When GaInAs$_2$ (No. 156) is calculated with r²SCAN (remark: without LO-TO splitting), the highest phonon wavenumber at q = 0 (without LO–TO splitting) is 247 1/cm. When Rb2HOCl (P21/m) is calculated with PBEsol, the maximum phonon frequency at Γ (simulation cell) is 3652 1/cm. When NbLaO$_4$ (No. 36) is calculated with TM, the heat of formation is -3.22 eV per atom. When Ga$_4$S$_4$TeSe (No. 44) is calculated with HSE06, the calculated band gap E$_g$ is 3.05 eV. We ran PBEsol on wurtzite CdS (-0.75% uniaxial strain along [1-100]) and found that its V/N is 24.6 Å^3/atom. Experimentally, unstrained CdS (P63mc) has a volume of 25.12 Å³/atom (diffraction). We ran r²SCAN on LuGa2N3 (Imm2) (on the lattice of LuAl2N3) (remark: without LO-TO splitting) and found that its highest phonon wavenumber at q = 0 (without LO–TO splitting) is 705 1/cm. When KRbPdO2 (C2/m) is calculated with r²SCAN, the V/N is 17.1 Å^3/atom. We ran LDA on InPdTiMg (No. 216) and found that its N(E) within ~0.2 eV of E$_F$ is 0.554 states/eV per atom and its average Fermi velocity is 3.694 10⁵ m/s. We ran HSE03 on TiAs (P63/mmc) (at 7.5 GPa) and found that its calculated band gap E$_g$ is 0.00 eV. We ran HSE12s on rock-salt SnSe (Fm-3m) (+2.4% uniaxial strain along [110]) and found that its calculated band gap E$_g$ is 0.00 eV. Measurements on unstrained SnSe (Pnma) find a band gap of 0.9 eV (approximate). When BiCuAg (No. 107) (on the lattice of AgCuIn) is calculated with HSE06, the calculated band gap E$_g$ is 0.00 eV. When Hf3TiIr4 (Imm2) (-1.5% biaxial strain in the (100) plane) is calculated with r²SCAN, the distance from hafnium to the furthest atom in its first coordination sphere is 3.471 Å and the perpendicular strain ε$_⊥$ along the (100) normal is 1.069 %. When YTeH (P-6m2) (-2.4% uniaxial strain along [0001]) is calculated with HSE06, the calculated minimum direct band gap is 2.152 eV. We ran r2SCAN+D3(BJ) on PtNa$_2$IBr$_5$ (No. 1) and found that its average nearest-neighbor distance for bromine atoms is 2.503 Å. We ran PBEsol on fcc Sn and found that its unit cell dimension a is 4.729 Å, its density is 7.458 g/cc, its mean nearest-neighbour (NN) spacing is 3.344 Å and its mean nearest-neighbour (NN) distance of tin for a coordination number of 12 is 3.344 Å. When Sn (β (white), I41/amd) is measured, the density is 7.31 g/cm³ (293 K). We ran r²SCAN on LaPtSi (I41md) (-1.5% biaxial strain in the (001) plane, other dimensions held) and found that its lowest q = 0 optical phonon frequency ν$_{opt}$ (minus sign if imaginary) is 74.60 1/cm. We ran r²SCAN on GeP$_2$ (No. 205) (at 4 GPa) (remark: without LO-TO splitting) and found that its highest phonon wavenumber at q = 0 (without LO–TO splitting) is 503 1/cm. We ran PET-MAD-S 1.6 (machine-learned potential) on Ga$_4$Se$_5$S (No. 8) and found that its transverse acoustic velocity v$_T$ in polycrystalline form is 1.873 km s⁻¹ and its Debye temperature from elastic constants is 205.4 K. We ran r2SCAN+D3(BJ) on Pd$_3$Cs$_2$Se$_4$ (No. 69) and found that its V/N is 28.3 Å^3/atom. When Hg3MgSSe3 (Pm) is calculated with PET-OMat-S (machine-learned potential), the B$_0$ is 44 GPa. We ran r²SCAN on Al$_2$Ga$_2$PAs$_3$ (No. 25) and found that its heat of formation is -0.56 eV per atom. We ran HISS on NiAs-type NbS (No. 194) (-1% uniaxial strain along [1-100]) and found that its N(E) within ~0.2 eV of E$_F$ is 0.479 states/eV per atom, its average Fermi velocity is 7.637 10⁵ m/s, its strain energy per atom is 0.975 meV per atom and its applied uniaxial stress (σ > 0 for tension) is -2.268 GPa. We ran LAK on PbB2SnO6 (R-3) (+3% uniaxial strain along [0001]) and found that its strain energy per atom is 2.268 meV per atom and its applied uniaxial stress (σ > 0 for tension) is 2.231 GPa. When AlB2-type MgB$_2$ (No. 191) is calculated with PBEsol, the N(E) within ~0.4 eV of E$_F$ is 0.228 states/eV per atom, the Voigt–Reuss–Hill shear modulus is 120.0 GPa, the Young's modulus E in the Hill approximation is 284.6 GPa, the single-crystal elastic constant C11 is 425.0 GPa, the single-crystal elastic constant C12 is 60.28 GPa and the single-crystal elastic constant C13 is 44.48 GPa. When MgB2 (P6/mmm) is measured, the shear modulus is 115.6 GPa (polycrystal, 295 K, resonant ultrasound spectroscopy) and the Young's modulus is 273.5 GPa (ceramic, resonant ultrasound spectroscopy).